{"compound": "CdHgBe₃Se₅", "space_group": "Imm2, no. 44", "system": "+2.4% strain applied along the [100] axis", "method": "DFT (PBE)", "volume [Å³ per atom]": 22.1}
{"compound": "PdPt", "space_group": "P4/mmm", "system": "on the lattice of NiPt", "method": "SevenNet-0 (machine-learned potential)", "bulk modulus [GPa]": 481}
{"compound": "Hg₂ZnTe₃", "space_group": "C2, no. 5", "method": "PBE+D3(BJ)", "remark": "doubtful: the gap is so narrow that the bands may be inverted", "hole mass (harmonic mean over directions) [m_e]": 0.447}
{"compound": "Ga₄Al₂NAs₅", "space_group": "P3m1, no. 156", "method": "MACE-MPA-0 (machine-learned potential)", "remark": "without LO-TO splitting", "top optical phonon [cm⁻¹]": 524}
{"compound": "cubic perovskite BaFeO₃", "system": "magnetic moments reversed on every other (111) plane", "expt.": "BaFeO3 (cubic perovskite, Pm-3m): saturation moment per atom = 0.7 μB (powder, in a saturating field, magnetisation)", "method": "DFT (PBE)", "net moment [μB per atom]": 0.00}
{"compound": "defect chalcopyrite ZnGa2Se4", "space_group": "I-4", "method": "DFT-LDA", "hole mass (harmonic mean over directions) [m_e]": 0.250}
{"compound": "NiO", "space_group": "R-3m", "expt.": "a = 4.18 Å (NaCl type, rhombohedrally distorted), density = 6.79 g/cm³ (trigonal, 296 K, X-ray density)", "method": "DFT (PBE)", "lattice constant a [Å]": 2.972, "lattice constant c [Å]": 7.217, "density [g/cm³]": 6.740, "mean distance to the nearest neighbour [Å]": 2.095, "shortest distance from O to its first shell of neighbours [Å]": 2.095, "longest distance from O to its first shell of neighbours [Å]": 2.095}
{"compound": "AlGaZnO₄", "space_group": "R3m, no. 160", "system": "+1.5% strain applied along the [112̄0] axis", "method": "DFT (PBE)", "mean transverse strain [%]": -0.568}